Compound, Symmetry, Case, Method, Remark, Result, experiment
AsGa2P, Cm, -, PET-OMat-S (machine-learned potential), -, formation energy per atom -0.37 eV atom⁻¹, -
Co2Ta, Fd-3m, +0.5% equibiaxial strain in (111), PBEsol, doubtful, ε_zz (z normal to the (111) plane) -0.325 %, -
CoGe6Ni2, I4/mmm, +0.5% equibiaxial strain in (001), PBE, -, unit-cell edge length a 4.070 Å; c 17.06 Å; density 7.194 g/cm³; mean NN distance 2.471 Å; shortest Ni–X distance (X in the first shell) 2.479 Å; largest Ni–ligand distance in the first coordination shell 2.503 Å, -
Ba5Si3, I4/mcm, -, PBE, -, formation energy per atom -0.33 eV atom⁻¹, "Ba5Si3 (P4/ncc): formation enthalpy = -339.2 kJ/mol (powder, Knudsen effusion vapour pressures)"